Task: estimate the r²SCAN+rVV10 result for wulfenite (MoO₄Pb) (I4₁/a) (remark: without LO-TO splitting).
Answer: highest zone-center phonon 885 cm-1
Measurements on it find a highest zone-centre phonon of 866 cm⁻¹ (powder, Raman).

Task: estimate the MS2 result for BiTeI (P3m1) (remark: without LO-TO splitting).
Answer: highest zone-center phonon 152 cm-1
In experiments on BiTeI (P3m1), the highest zone-centre phonon is 150 cm⁻¹ (trigonal layered ambient-pressure phase, single crystal, polarised Raman spectroscopy).

Task: estimate the revPBE+D3 result for orthorhombic Sb₂Se₃ (remark: without LO-TO splitting).
Answer: highest zone-center phonon 215 cm-1
Measurements on it find a highest zone-centre phonon of 213.3 cm⁻¹ (orthorhombic Pbnm, single crystal, Raman spectroscopy).

Q: What does rVV10 give for rock salt CaS (Fm3̄m) (remark: without LO-TO splitting)?
A: The highest zone-center phonon is 225 cm-1.
In the lab, it shows a highest zone-centre phonon of 229 cm⁻¹ (single crystal, infrared reflection).

Q: What does PET-OMat, harmonic, on a structure that the potential relaxed and DFT didn't give for sylvanite (AgAuTe₄) (remark: without LO-TO splitting)?
A: The highest zone-center phonon is 160 cm-1.
Experiment gives it a highest zone-centre phonon of 158 cm⁻¹ (300 K, polarized Raman).

Q: What does r²SCAN+D3 give for kyawthuite (BiO₄Sb) (remark: without LO-TO splitting)?
A: The highest zone-center phonon is 779 cm-1.
In the lab, it shows a highest zone-centre phonon of 783 cm⁻¹ (powder, Raman).

Task: estimate the rev-vdW-DF2 result for zircon-type LuVO4 (I41/amd) (remark: without LO-TO splitting).
Answer: highest zone-center phonon 891 cm-1
Measurements on it find a highest zone-centre phonon of 901 cm⁻¹ (Raman).

Q: What does revPBE give for 2H-Se₂W (P6₃/mmc) (remark: it relaxed far from the starting structure; without LO-TO splitting)?
A: The highest zone-center phonon is 296 cm-1.
Experiment gives it a highest zone-centre phonon of 310 cm⁻¹ (resonant Raman scattering).

Q: What does optB86b-vdW give for rock salt CdO (remark: without LO-TO splitting)?
A: The highest zone-center phonon is 254 cm-1.
Measurements on it find a highest zone-centre phonon of 262 cm⁻¹ (rocksalt, infrared measurements).

Q: What does r²SCAN+D4 give for rock-salt CrN (Fm-3m) (remark: without LO-TO splitting)?
A: The highest zone-center phonon is 390 cm-1.
Experimentally, CrN (Fm-3m) has a highest zone-centre phonon of 403 cm⁻¹ (film, 300 K, far-infrared ellipsometry).

Task: estimate the r²SCAN+rVV10 result for cubic O₇P₂Si (Pa3̄) (remark: without LO-TO splitting).
Answer: highest zone-center phonon 1364 cm-1
In the lab, it shows a highest zone-centre phonon of 1234 cm⁻¹ (cubic, polycrystal, Ag mode, Raman spectroscopy).

Q: What does revPBE+D3 give for ilmenite-type NiO₃Ti (remark: D3 may have made this false; without LO-TO splitting)?
A: The highest zone-center phonon is 664 cm-1.
In the lab, NiO3Ti (R-3) shows a highest zone-centre phonon of 705 cm⁻¹ (powder, Raman spectroscopy).

Task: estimate the revPBE result for xenotime O₄PY (remark: without LO-TO splitting).
Answer: highest zone-center phonon 996 cm-1
In the lab, it shows a highest zone-centre phonon of 1058 cm⁻¹ (Raman).

Task: estimate the DFT-PBEsol result for schafarzikite (FeO₄Sb₂) (remark: without LO-TO splitting).
Answer: highest zone-center phonon 659 cm-1
In the lab, it shows a highest zone-centre phonon of 709 cm⁻¹ (polarised Raman).

Task: estimate the vdW-DF3-opt2 result for NaCl-type BaSe (remark: without LO-TO splitting).
Answer: highest zone-center phonon 109 cm-1
In the lab, BaSe (Fm-3m) shows a highest zone-centre phonon of 100 cm⁻¹ (infrared reflection TO mode).

Task: estimate the DFT-r2SCAN result for orthorhombic YFeO3 (Pnma) (remark: without LO-TO splitting).
Answer: highest zone-center phonon 626 cm-1